δ′-niobium nitride (space group #194)
functional: r2SCAN
compression modulus: 334 GPa
lab value: NbN (hexagonal epsilon-NbN, P63/mmc): bulk modulus 360 GPa (powder, synchrotron XRD in diamond-anvil cell)

V$_{6}$ReSb (space group #200)
functional: r2SCAN
compression modulus: 207 GPa

EuMg$_{2}$H$_{6}$ (space group #123)
functional: r2SCAN
compression modulus: 45 GPa

TaZnAl (space group #91)
functional: r2SCAN
compression modulus: 168 GPa

YCu2Si2 (space group P4/nmm)
functional: r2SCAN
compression modulus: 121 GPa

Dy$_{3}$Mg$_{13}$ (space group #229)
functional: PBE
compression modulus: 38 GPa

Pt$_{5}$Sn (space group #65)
functional: PBE
compression modulus: 213 GPa

Li$_{2}$Th$_{2}$CAs$_{2}$ (space group #166)
functional: r2SCAN
compression modulus: 75 GPa